orthorhombic Hf-Ir-Pt compound HfIr₂Pt (space group Cmmm) by TPSS => electronic DOS in a window of about ±0.4 eV centered on the Fermi energy 0.501 states/eV per atom
V3GaN (space group Cmcm) by r²SCAN => electronic DOS in a window of about ±0.4 eV centered on the Fermi energy 0.718 states/eV per atom, maximum zone-centre phonon frequency ω_max of the modelled cell 647.6 cm⁻¹
tetragonal nickel palladium oxide NiPdO₂ (space group I4₁22) by GGA-PBEsol => electronic DOS in a window of about ±0.4 eV centered on the Fermi energy 0.446 states/eV per atom, shear modulus (VRH average) 45.80 GPa, Hill-averaged Young's modulus 127.5 GPa, maximum zone-centre phonon frequency ω_max of the modelled cell 629.8 cm⁻¹, alloy formation enthalpy from the P42/mmc parent compounds PdO and NiO 21.72 meV/atom, VRH Poisson's ratio 0.391
MnRu2Sn (space group R-3m), on the lattice of MnRu2Ga by HSE => electronic DOS in a window of about ±0.4 eV centered on the Fermi energy 0.362 states/eV per atom, maximum local spin moment 3.847 Bohr magnetons [experiment: unstrained MnRu2Sn (Fm-3m): ordered moment = 3.4 μB (for Mn, 15 K, neutron powder diffraction)]
trigonal W-Ru-Cu-Al compound W₂RuCuAl₈ (space group P312) by GGA-PBEsol => electronic DOS in a window of about ±0.4 eV centered on the Fermi energy 0.611 states/eV per atom, shear modulus (VRH average) 38.85 GPa, Hill-averaged Young's modulus 107.4 GPa, elastic stiffness c11 177.6 GPa, elastic stiffness c12 149.0 GPa, elastic stiffness c13 114.1 GPa
monoclinic GaSbS₂ (space group P2/c) by r2SCAN+rVV10 => electronic DOS in a window of about ±0.4 eV centered on the Fermi energy 0.122 states/eV per atom
tetragonal Hf-Sc-Ta-Ga compound Hf₃ScTa₄Ga₄ (space group I4mm) by WC => electronic DOS in a window of about ±0.4 eV centered on the Fermi energy 0.775 states/eV per atom
orthorhombic Ba-Pt-Ga-Sn compound BaPtGaSn₂ (space group Fmm2) by rSCAN => electronic DOS in a window of about ±0.4 eV centered on the Fermi energy 0.347 states/eV per atom
tetragonal NaAg₅Po₂F₂ (space group I4/mmm) by GGA-PBEsol => electronic DOS in a window of about ±0.4 eV centered on the Fermi energy 0.173 states/eV per atom
trigonal C₄Nb₇Mo (space group P3m1) by GGA-PBEsol => electronic DOS in a window of about ±0.4 eV centered on the Fermi energy 0.490 states/eV per atom, shear modulus (VRH average) 104.8 GPa, Hill-averaged Young's modulus 274.4 GPa, maximum zone-centre phonon frequency ω_max of the modelled cell 658.4 cm⁻¹, alloy formation enthalpy from the P3̄m1 parent compounds CMo₂ and CNb₂ -9.734 meV/atom, VRH Poisson's ratio 0.308
Sr2Ru4Si2AsP (space group Amm2) by HSE => electronic DOS in a window of about ±0.4 eV centered on the Fermi energy 0.338 states/eV per atom, shear modulus (VRH average) 74.43 GPa, Hill-averaged Young's modulus 173.2 GPa, maximum zone-centre phonon frequency ω_max of the modelled cell 416.9 cm⁻¹, alloy formation enthalpy from the I4mm parent compounds SrRu₂SiP and SrRu₂SiAs -1.431 meV/atom, VRH Poisson's ratio 0.163
orthorhombic SnCGeSi₅ (space group Pmm2) by rev-vdW-DF2 => electronic DOS in a window of about ±0.4 eV centered on the Fermi energy 0.116 states/eV per atom, alloy formation enthalpy from the Pmm2 parent compounds Sn₂GeSi₅ and C₂GeSi₅ 141.6 meV/atom
WPO4 (space group Amm2) by HSE12s => electronic DOS in a window of about ±0.4 eV centered on the Fermi energy 0.250 states/eV per atom
Ga2BNAs2 (space group Cm) by HSE => electronic DOS in a window of about ±0.4 eV centered on the Fermi energy 0.055 states/eV per atom
orthorhombic Zr-Nb-Al-Ga compound ZrNbAl₂Ga₂ (space group Imm2) by SCAN+rVV10 => electronic DOS in a window of about ±0.4 eV centered on the Fermi energy 0.358 states/eV per atom, alloy formation enthalpy from the F4̄3m parent compounds ZrNbAl₄ and ZrNbGa₄ -49.71 meV/atom
monoclinic Ru-Pt-Al compound Ru₂PtAl₃ (space group P2/m) by r2SCAN-L => electronic DOS in a window of about ±0.4 eV centered on the Fermi energy 0.330 states/eV per atom
CaRu2P2 (space group Fmmm) by r²SCAN => electronic DOS in a window of about ±0.4 eV centered on the Fermi energy 0.289 states/eV per atom
ScHf4 (space group I4/m) by rev-vdW-DF2 => electronic DOS in a window of about ±0.4 eV centered on the Fermi energy 1.420 states/eV per atom
YLu3Zr2P6 (space group Amm2) by SOGGA => electronic DOS in a window of about ±0.4 eV centered on the Fermi energy 0.270 states/eV per atom
HfTa2V3N6 (space group P-6m2) by HISS => electronic DOS in a window of about ±0.4 eV centered on the Fermi energy 0.161 states/eV per atom
orthorhombic V-Pd-Au compound V₃PdAu (space group Fmm2) by vdW-DF2 => electronic DOS in a window of about ±0.4 eV centered on the Fermi energy 0.949 states/eV per atom
tetragonal Ti₃Mo₃C₄N₂ (space group P4mm), on the lattice of Ti3Ta3C4N2 by r2SCAN+SOC => electronic DOS in a window of about ±0.4 eV centered on the Fermi energy 0.490 states/eV per atom
tetragonal Zr-Ti-Co-Pd compound ZrTiCoPd (space group P4mm) by GGA-PBEsol (remark: doubtful: it relaxed to a cell whose proportions differ from the given one's by over 8%) => electronic DOS in a window of about ±0.4 eV centered on the Fermi energy 0.892 states/eV per atom
tetragonal iron cobalt silicide Fe₂CoSi (space group I4̄m2) by SOGGA11 => electronic DOS in a window of about ±0.4 eV centered on the Fermi energy 0.709 states/eV per atom, DOS spin polarization near EF 0.96 %, maximum local spin moment 2.627 Bohr magnetons